Calculated properties

AlBNSb [R3m] by PBE+D3(BJ) => average volume per atom 14 Å³/atom
BN [P6<sub>3</sub>/mmc, no. 194] by GW (G0W0@PBE) => computed band gap E<sub>g</sub> 5.3 eV; vs experiment: band gap 6.0 eV (hexagonal, direct)
Zn3S2Se [P3m1], +2.4% biaxial strain in the (0001) plane by PBEsol => unit-cell parameter a 3.948 angstrom, lattice constant c 18.61 angstrom, crystal density 4.484 g/cc, nearest-neighbor distance averaged over all atoms 2.357 angstrom, distance from zinc to the closest atom in its first coordination shell 2.321 angstrom, d<sub>max</sub> from Zn to its first coordination shell 2.445 angstrom
YRu<sub>2</sub> [P6<sub>3</sub>/mmc, no. 194] by r²SCAN => crystal density 9.125 g/cc, nearest-neighbor distance averaged over all atoms 2.759 angstrom, unit-cell parameter a 5.230 angstrom, lattice constant c 8.942 angstrom, average distance from the Ru site to its 6 nearest neighbors 2.666 angstrom; vs experiment: a = 5.256, c = 8.792 Å (C14)
TiWSi<sub>4</sub> [Amm2, no. 38] by PBE => enthalpy of formation -0.2 eV per atom
MgGeN<sub>2</sub> [R3m, no. 160] by PBEsol (remark: doubtful: the gap is so narrow that the bands may be inverted) => effective mass of electrons 0.10 mₑ
LaAlSe<sub>3</sub> [I-4m2, no. 119] by PBE+D3(BJ) (remark: doubtful: the cell is unstable against strain in DFT) => C11 102.8 GPa, C12 44.99 GPa, C13 35.78 GPa, C33 101.7 GPa, C44 -33.46 GPa
VTiCN [R3m, no. 160], +1.2% [0001] uniaxial strain by PET-OMAD-S (machine-learned potential) => energy relative to the unstrained structure 1.586 meV atom⁻¹, uniaxial normal stress (compression negative) 4.755 GPa
Li<sub>4</sub>AuF<sub>5</sub> [R-3m, no. 166] by PBE => enthalpy of formation -2.4 eV per atom
ScGaN2 [P-4m2], +1.5% uniaxial strain along [100] by PBEsol => effective mass of electrons 0.30 mₑ
hcp Al, -0.8% (0001) biaxial strain by PBE => softest optical mode frequency at q = 0 (negative if unstable) 142.2 1/cm
HfVSi [F-43m, no. 216] by PBE => crystal density 7.322 g/cc, nearest-neighbor distance averaged over all atoms 2.667 angstrom, unit-cell parameter a 6.159 angstrom, average distance from the V site to its 8 nearest neighbors 2.667 angstrom
CoNi<sub>3</sub>Si<sub>8</sub> [Cmmm, no. 65] by PBE => DOS near E<sub>F</sub> (about ±0.4 eV) 0.196 states/eV per atom
HfZr<sub>4</sub>AlN<sub>6</sub> [Pm, no. 6] by r²SCAN (remark: doubtful: it includes the strain energy of another functional's geometry) => enthalpy of formation -1.8 eV per atom
SnSi<sub>3</sub> [P3m1, no. 156], +1.2% [1-100] uniaxial strain by r²SCAN => unit-cell parameter a 4.058 angstrom, lattice constant c 6.678 angstrom, crystal density 3.566 g/cc, nearest-neighbor distance averaged over all atoms 2.424 angstrom, distance from tin to the closest atom in its first coordination shell 2.531 angstrom, d<sub>max</sub> from Sn to its first coordination shell 2.608 angstrom
Cd<sub>6</sub>Hg<sub>2</sub>MgZnTe<sub>10</sub> [Pm, no. 6], -2% (001) biaxial strain by PET-MAD-S 1.6 (machine-learned potential) => average volume per atom 34 Å³/atom
HfNbN<sub>2</sub> [P-6m2, no. 187], 15 GPa by PBEsol => computed band gap E<sub>g</sub> 0.0 eV
Ti3HfCP3 [R3m], -1.5% uniaxial strain along [0001] by revPBE => DOS near E<sub>F</sub> (about ±0.2 eV) 0.501 states/eV per atom, energy relative to the unstrained structure 1.831 meV atom⁻¹, uniaxial normal stress (compression negative) -2.531 GPa
CdCu3S2Se2 [P3m1], at 8 GPa by PBE => unit-cell parameter a 3.693 angstrom, lattice constant c 12.85 angstrom, crystal density 5.745 g/cc, nearest-neighbor distance averaged over all atoms 2.270 angstrom, average distance from the Cu site to its 4 nearest neighbors 2.260 angstrom
Mg<sub>4</sub>CuSe<sub>5</sub> [I4/mmm, no. 139] by PBEsol => DOS near E<sub>F</sub> (about ±0.2 eV) 0.317 states/eV per atom
GeSi2 [P-3m1], -2.4% biaxial strain in the (0001) plane by PBEsol => perpendicular strain ε<sub>⊥</sub> along the (0001) normal 1.107 %
Mn<sub>2</sub>TiSnO<sub>6</sub> [R3, no. 146] by MACE-MPA-0 (machine-learned potential) => softest optical mode frequency at q = 0 (negative if unstable) 136.9 1/cm
HfZr3N4 [C2/m], -1% uniaxial strain along [100] by r²SCAN => d<sub>max</sub> from Zr to its first coordination shell 2.316 angstrom, mean transverse normal strain 0.291 %
ZnGeN2 [P-6m2] by LDA => average volume per atom 12 Å³/atom; vs experiment: ZnGeN2 (Pna21): volume 11.40 Å³/atom (diffraction)
MgCdSn<sub>2</sub>O<sub>6</sub> [R3, no. 146] by AM05 => harmonic average of the effective mass of holes over crystal directions 2.315 mₑ
rhombohedral LiNbO<sub>3</sub> [R3c, no. 161], -1.2% [0001] uniaxial strain by PBE => average volume per atom 11 Å³/atom; vs experiment: unstrained LiNbO3 (R3c): volume 10.55 Å³/atom (diffraction)
CsKY<sub>2</sub>Cd<sub>2</sub>N<sub>4</sub> [I-42m, no. 121], -1.6% (001) biaxial strain by PBEsol => average volume per atom 22 Å³/atom
AuAgSn8 [C222], +1.5% biaxial strain in the (001) plane, other dimensions held by PBEsol (remark: doubtful) => DOS near E<sub>F</sub> (about ±0.2 eV) 0.487 states/eV per atom, energy relative to the unstrained structure 4.655 meV atom⁻¹
BaLiAgGeSe4 [I-4] by PBEsol => computed minimum direct band gap 0.605 eV
TiVO<sub>4</sub> [Cmmm, no. 65], +1% (010) biaxial strain by PBEsol => DOS near E<sub>F</sub> (about ±0.2 eV) 0.502 states/eV per atom, degree of spin polarisation around E<sub>F</sub> 99.06 %, max. atomic spin moment m<sub>s</sub> 0.749 Bohr magnetons, energy relative to the unstrained structure 3.736 meV atom⁻¹, average of the two in-plane principal stresses (tension taken as positive) 5.858 GPa
SrMg<sub>2</sub>Sb<sub>2</sub> [P-3m1, no. 164] by SevenNet-l3i5 (machine-learned potential) => enthalpy of formation -0.7 eV per atom
Mg<sub>2</sub>TiGeO<sub>6</sub> [R3, no. 146], -0.5% [0001] uniaxial strain by MACE-MPA-0+D3(BJ) (machine-learned potential) => energy relative to the unstrained structure 0.192 meV atom⁻¹, uniaxial normal stress (compression negative) -1.220 GPa